DFT results

Task: estimate the LDA result for Ti₂Nb₃N₅ (110) (space group I4/mmm) (slab thickness = 8.6 Å).
Answer: N(E) within ~0.2 eV of E_F 0.427 states/eV per atom

Task: estimate the BEEF-vdW result for neutral Al_Pd (site 3 of 4) in Zr₂Pd₉Al (space group P4/mmm) (24-atom supercell, elemental reference states) (remark: doubtful: it includes the strain energy of another functional's geometry).
Answer: defect formation enthalpy ΔH_f 1.0 eV

Task: estimate the GGA-PBEsol result for HfWS₄ (100) (space group P2₁) (slab thickness = 16.9 Å).
Answer: surface energy γ 0.6 J m-2

Task: estimate the r²SCAN result for the (110) surface of Ti3Pt5 (space group P4/mmm) (11.7 Å film).
Answer: nearest-neighbor distance averaged over all atoms 2.610 Å, slab thickness d between the centres of the outermost atoms 9.316 Å and minimum atomic pair distance r_min 2.549 Å

Q: What does r²SCAN give for LaAuS₂ (space group C2/m)?
A: The volume is 29 Å³/atom.

Q: What does r²SCAN give for IrRhPd (0001) (space group P3̄m1) (slab thickness = 13.3 Å)?
A: The N(E) within ~0.2 eV of E_F is 1.256 states/eV per atom.

Task: estimate the r²SCAN+rVV10 result for Ru₄NiAl₃Ge₂ (space group C2/m) (remark: doubtful: it includes the strain energy of another functional's geometry).
Answer: ΔE_mix vs. C2/m Ru₄NiGe₅ and C2/m Ru₄NiAl₅ -77.31 meV/atom

Q: What does GGA-PBEsol give for Hf₃RhPd₂Al₃ (101̄0) (space group P6̄2m) (slab thickness = 12.4 Å)?
A: The E_vac − E_F is 4.0 eV.

Measurements on bulk LiInS2 (orthorhombic wurtzite-type (beta-NaFeO2 type), Pna21) find a band gap of 3.57 eV (single crystal, 300 K, optical absorption edge).
Task: estimate the GW (G0W0 from r²SCAN) result for orthorhombic lithium indium sulfide (100) (slab thickness = 10.3 Å).
Answer: calculated E_gap 4.0 eV

Task: estimate the LDA result for ordered W₀.₅Mo₀.₅ (111) (space group Fd3̄m) (slab thickness = 14.5 Å) (remark: doubtful: it includes the strain energy of another functional's geometry).
Answer: surface energy γ 4.0 J m-2

Task: estimate the r²SCAN result for Mn₃Si₄ (space group I4/mmm).
Answer: net spin moment 0.1 μB per atom

Task: estimate the PET-OMat-S (machine-learned potential) result for Y₅PtZn₄ (101) (space group P4/mmm) (slab thickness = 13.8 Å).
Answer: surface energy γ 1.0 J m-2

Q: What does HISS give for KNaPdSe₂ (110) (space group Cmc2₁) (slab thickness = 10.7 Å)?
A: The ionization potential (IP) is 3.9 eV.

Q: What does r²SCAN give for Ag_Pt in IrCo₂Pt (space group P4/nmm) (sublattice concentration 1/8)?
A: The N(E) within ~0.4 eV of E_F is 0.872 states/eV per atom, the degree of spin polarisation around E_F is -40.49 %, the total spin magnetic moment of the cell is 41.84 Bohr magnetons and the largest local spin magnetic moment μ_spin is 2.116 Bohr magnetons.

Task: estimate the r²SCAN+SOC result for Hf_Ti (10-fold site) in Ti₃Bi (space group C2/c) (sublattice concentration 1/24).
Answer: N(E) within ~0.4 eV of E_F 0.993 states/eV per atom

Q: What does GGA-PBEsol give for MgMnPd₆ (100) (space group I4mm) (slab thickness = 7.8 Å)?
A: The E_vac − E_F is 4.7 eV.

Task: estimate the GGA-PBEsol result for CrB-type niobium monoboride (100) (space group Cmcm) (slab thickness = 8.2 Å).
Answer: N(E) within ~0.2 eV of E_F 0.588 states/eV per atom

Task: estimate the HSE result for a sheet of HfSSe.
Answer: calculated E_gap 1.6 eV

Q: What does HISS give for Fr₅AuBr₄ (100) (space group I4/mmm) (slab thickness = 7.8 Å) (remark: doubtful: it includes the strain energy of another functional's geometry)?
A: The surface energy γ is 0.2 J m-2.

Q: What does WC give for Y₂CF₂ (space group P3̄m1) (remark: doubtful: it includes the strain energy of another functional's geometry)?
A: The E_f is -2.6 eV/atom.

Q: What does GGA-PBEsol give for TaW₂Mo₄ (space group I4mm)?
A: The minimum optical phonon frequency ω_min at the Γ point (imaginary modes negative) is 79.18 1/cm.

Q: What does GGA-PBEsol give for FeZn₂ (110) (space group I4/mmm) (slab thickness = 7.3 Å) (remark: doubtful)?
A: The degree of spin polarisation around E_F is -30.33 %.

Task: estimate the PET-OMAD-S+D3(BJ) (machine-learned potential) result for a two-dimensional crystal of ZrSnS₄ (space group C2/m) (number of layers: 1).
Answer: cleaving energy 0.6 J m-2

Q: What does GGA-PBEsol give for Ag3Cu7 (space group R-3m)?
A: The E_f is 0.1 eV/atom.

Task: estimate the HSE result for InGa₄AsSb₄ (112̄0) (space group R3m) (slab thickness = 8.6 Å).
Answer: CBM depth below vacuum 3.8 eV

Q: What does HSE give for neutral Bᵢ in ScNbB₃ (space group Cmcm) (simulation box of 50 atoms)?
A: The N(E) within ~0.4 eV of E_F is 0.226 states/eV per atom.

Q: What does GGA-PBEsol give for ordered MgSe₀.₂₅Te₀.₇₅ (112̄0) (space group R3m) (slab thickness = 11.2 Å)?
A: The calculated E_gap is 2.4 eV.

Task: estimate the r²SCAN result for CaLa₂Ru (100) (space group C2/m) (slab thickness = 12.6 Å).
Answer: N(E) within ~0.2 eV of E_F 0.737 states/eV per atom

Task: estimate the r²SCAN result for Pd13Sn2 (space group P-1).
Answer: E_f -0.3 eV/atom

Task: estimate the HSE12s result for Ca_La in LaPdP (space group P6₃/mmc) (sublattice concentration 1/8) (remark: doubtful).
Answer: N(E) within ~0.4 eV of E_F 0.133 states/eV per atom

Task: estimate the HSE result for CsScCdCl6 (space group P312).
Answer: lattice parameter a 6.760 Å, cell parameter along the c axis 7.754 Å, density 2.722 g/cm^3, nearest-neighbor distance averaged over all atoms 2.631 Å and minimum atomic pair distance r_min 2.503 Å

Task: estimate the HSE result for Pb_Al in K₃AlO₃ (space group C2/m) (sublattice concentration 1/4).
Answer: lattice parameter a 7.061 Å, length of lattice vector b 11.32 Å, cell parameter along the c axis 6.574 Å, mean dopant-site bond length (CN = 4) 2.185 Å and volumetric strain based on volume per atom 5.728 %